formula	space group	system	experiment	functional	remark	result
Ga1 In1 Sb2	P4/nmm	-	-	DFT (PBEsol)	-	atomic volume 25.0 Å³/atom
Br3 Cl1 Fr6 H2	Cm	-	-	r2SCAN meta-GGA	-	mean electronic dielectric constant ε<sub>∞</sub> 2.665; orientationally averaged refractive index in the long-wavelength limit 1.632
Al1 Mn1 Ni1 Ru1	F-43m	+2.25% axial strain in the [001] direction	-	DFT (PBEsol)	-	density of states within about 0.2 eV of the Fermi energy 0.694 states/eV per atom; mean magnitude of the group velocity on the Fermi surface 1.585 10⁵ m/s; spin polarisation in the vicinity of the Fermi level 66.86 %; largest on-site spin moment 3.111 μB; energy difference ΔE with respect to the unstrained lattice 3.110 meV atom⁻¹; longitudinal stress in uniaxial tension (+) or compression (−) 3.340 GPa
tetragonal zirconium dioxide	-	+1% axial strain in the [100] direction	-	rigid-ion Morse (force field)	doubtful	energy difference ΔE with respect to the unstrained lattice 1.153 meV atom⁻¹; longitudinal stress in uniaxial tension (+) or compression (−) 3.319 GPa
Cl3 Ge1 H4 N1	R3	P = 0.5 GPa	-	vdW-DF2	-	atomic volume 18.1 Å³/atom
Pt1 Rb2 S2	Immm	-	volume = 26.33 Å³/atom (diffraction)	OFR2	-	atomic volume 25.7 Å³/atom
In5 N4 P1	R3m	P = 5 GPa	-	r2SCAN meta-GGA	-	change in cell volume -3.878 %
trititanium aluminide	Pmmn	-	Ti3Al (ε): formation enthalpy = -110 kJ/mol	r2SCAN meta-GGA	-	ΔH<sub>f</sub> -0.30 eV per atom
In2Ga2S5Se	C2	-	-	HSE06 hybrid DFT	-	atomic volume 20.7 Å³/atom
SiSSe	I212121	-	-	PET-MAD-S 1.6 (machine-learned potential)	-	direction-averaged lattice contribution to the thermal conductivity at room temperature 7.374 W/m-K; directionally averaged lattice thermal conductivity at room temperature without isotope scattering 7.644 W/m-K
K2 O6 Ta1 Ti1	Fm-3m	-	-	DFT (PBEsol)	-	ΔH<sub>f</sub> -2.53 eV per atom
Bi1 Cl1 S2 Zn1	C2/m	-	-	DFT (PBEsol)	doubtful	hole effective mass m<sub>h</sub>* harmonically averaged over directions 0.545 m₀
Ga2 Ge2 In2 Se5 Te1	Amm2	-	-	DFT (PBEsol)	-	ΔH<sub>f</sub> -0.31 eV per atom
Pt3 S4 Se1 Te1	Cm	-	-	r²SCAN+D3(BJ)	doubtful: the gap is so narrow that the bands may be inverted	hole effective mass m<sub>h</sub>* harmonically averaged over directions 0.351 m₀
Al1 As4 Ga1 In2	R3m	-	-	PET-OMAD-S (machine-learned potential)	-	wavenumber of the lowest-lying optical phonon at the Brillouin zone centre (negative if imaginary) 35.19 1/cm
thallous selenide	P-3m1	in the In<sub>2</sub>Se lattice	-	DFT (PBEsol)	doubtful	mean magnitude of the group velocity on the Fermi surface 9.086 10⁵ m/s